Bi3Ni4S3 (P21/m) was studied in r2SCAN+rVV10, where its mean atomic volume equals 18.4 Å³ per atom.

orthorhombic tungsten osmium silicide (WOsSi) (Cmcm, No. 63) was studied in r²SCAN, where its mean atomic volume equals 14.0 Å³ per atom.

Within r2SCAN+rVV10, monoclinic PbPo4ThTl2 (P2/m, No. 10) is found to have a mean atomic volume of 38.2 Å³ per atom.

tetragonal thulium iron silicide (TmFe2Si2) (I4/mmm, No. 139) was studied in GGA-PBE, where its mean atomic volume equals 14.6 Å³ per atom.

monoclinic AlBO3 (C2/c, No. 15) was studied in HSE, where its mean atomic volume equals 7.5 Å³ per atom. As measured, AlBO3 (R-3c) has a volume of 7.91 Å³/atom (diffraction).

K2AlF5 (P4/mmm) was studied in r2SCAN+rVV10, where its mean atomic volume equals 15.7 Å³ per atom. Measurements on K2AlF5 (P4/mmm) find a volume of 16.45 Å³/atom (diffraction).

Within GGA-PBE, cubic Fe-Co compound FeCo3 (Pm-3m, No. 221) is found to have a mean atomic volume of 11.1 Å³ per atom.

Within r²SCAN, NaTl2ScF6 (Fm-3m) is found to have a mean atomic volume of 15.8 Å³ per atom.

tetragonal iron gallium selenide (FeGa2Se4) (I-42m, No. 121) was studied in r²SCAN, where its mean atomic volume equals 24.3 Å³ per atom.

Within r2SCAN+rVV10, As (P-3m1) is found to have a mean atomic volume of 25.3 Å³ per atom. Experimentally, As (R-3m) has a volume of 21.33 Å³/atom (78 K, diffraction).

trigonal rubidium copper silver carbide (Rb2CuAgC4) (P-3m1, No. 164) was studied in HSE, where its mean atomic volume equals 32.6 Å³ per atom.

tetragonal Sc-Pd-Au compound Sc3Pd2Au7 (P4/mmm, No. 123) (NSP calculation) was studied in r²SCAN, where its mean atomic volume equals 17.6 Å³ per atom.